1. PbLaGe (space group #187): PBE mass density 7.966 g/cm^3, average nearest-neighbor distance ⟨dNN⟩ 3.051 angstrom, a 4.875 angstrom, lattice constant c 4.241 angstrom, average Pb-site bond length (3 nearest neighbors) 2.814 angstrom
2. NiCoNb2 (space group #47): PET-OMat-S (machine-learned potential) heat of formation -0.09 eV per atom
3. tetragonal WO3 (space group #130): r²SCAN E − E(P21/c) 5.18 meV per atom
4. Pt2VSi3 (space group #26): PBEsol density of states within about 0.4 eV of the Fermi energy 0.333 states/eV per atom
5. BaGeP2O8 (space group #12), on the lattice of BaMoP2O8: PBE calculated bandgap 3.51 eV
6. GaInTe2 (space group #187): PET-OMAD-S+D3(BJ) (machine-learned potential) (remark: without LO-TO splitting) highest phonon wavenumber at q = 0 (without LO–TO splitting) 280 1/cm
7. BaNCSCl (space group P21/m), +3% uniaxial strain along [010]: PBE V/N 24.4 A^3/atom [expt.: unstrained BaNCSCl (P21/m): volume 23.32 Å³/atom (diffraction)]
8. α-Si3N4 (space group #159), -0.8% uniaxial strain along [0001]: GFN1-xTB (tight binding) effective mass of electrons 0.86 mₑ [expt.: Si3N4 (amorphous): electron mass 0.5 m_e (film, approximate value)]
9. TaFeS4 (space group #65), -0.5% biaxial strain in the (001) plane: PBE density of states within about 0.4 eV of the Fermi energy 0.635 states/eV per atom, maximum site-projected spin moment 1.255 μB, strain-induced change in total energy 0.542 meV per atom, mean biaxial stress (tension positive) -0.848 GPa
10. HfZr2O6 (space group #139): r²SCAN V/N 10.9 A^3/atom
11. hexagonal Na2CO3, +1.5% biaxial strain in the (0001) plane: WC effective mass of electrons 0.61 mₑ
12. PbFe2BaO6 (space group #123), on the lattice of SrFe2PbO6: PBEsol net magnetic moment μ 0.72 μB/atom
13. InN: r²SCAN Voigt–Reuss–Hill shear modulus 56.92 GPa, Young's modulus (Voigt–Reuss–Hill average) 150.1 GPa, single-crystal elastic constant C11 221.6 GPa, single-crystal elastic constant C12 108.3 GPa, single-crystal elastic constant C13 88.66 GPa, single-crystal elastic constant C33 226.6 GPa [expt.: C12 104 GPa (wurtzite, 300 K); InN (P63mc): C11 225 GPa (film, grazing-incidence inelastic x-ray scattering), C13 108 GPa (film, grazing-incidence inelastic x-ray scattering), C33 265 GPa (film, grazing-incidence inelastic x-ray scattering)]
14. ScSbSeTe2 (space group #8): PET-MAD-S 1.6+D3(BJ) (machine-learned potential) Voigt–Reuss–Hill shear modulus 25.09 GPa, Young's modulus (Voigt–Reuss–Hill average) 61.31 GPa
15. VTiO4 (space group #7): r²SCAN (remark: doubtful: it includes the strain energy of another functional's geometry) heat of formation -2.96 eV per atom
16. Cd2ZnSe3 (space group I-4m2): r²SCAN V/N 26.7 A^3/atom
17. wittichenite BiCu3S3, -3.6% biaxial strain in the (100) plane: PBE directionally averaged hole effective mass (harmonic mean) 0.658 mₑ, strain-induced change in total energy 9.350 meV per atom, mean biaxial stress (tension positive) -2.061 GPa
18. AlScN2 (space group #160), -0.75% biaxial strain in the (10-10) plane: PBEsol (remark: doubtful) effective mass of electrons 1.62 mₑ
19. AlIn2PSb2 (space group #156): MACE-MPA-0 (machine-learned potential) single-crystal elastic constant C44 17.81 GPa
20. TlAgGe2O6 (space group #148): PW91 (remark: doubtful) directionally averaged hole effective mass (harmonic mean) 2.319 mₑ
21. Co3Au3Sn2 (space group R-3m): PBEsol calculated bandgap 0.00 eV
22. cubic HfO2 (space group Fm-3m): PW91 heat of formation -3.58 eV per atom [expt.: HfO2 (monoclinic, P21/c): formation enthalpy -1113 kJ/mol (298 K)]
23. Au2Hf (space group #139), at 4 GPa: r²SCAN V/N 17.9 A^3/atom
24. Sc2InGa3N6 (space group P31m): PET-OMat-S (machine-learned potential) heat of formation -0.75 eV per atom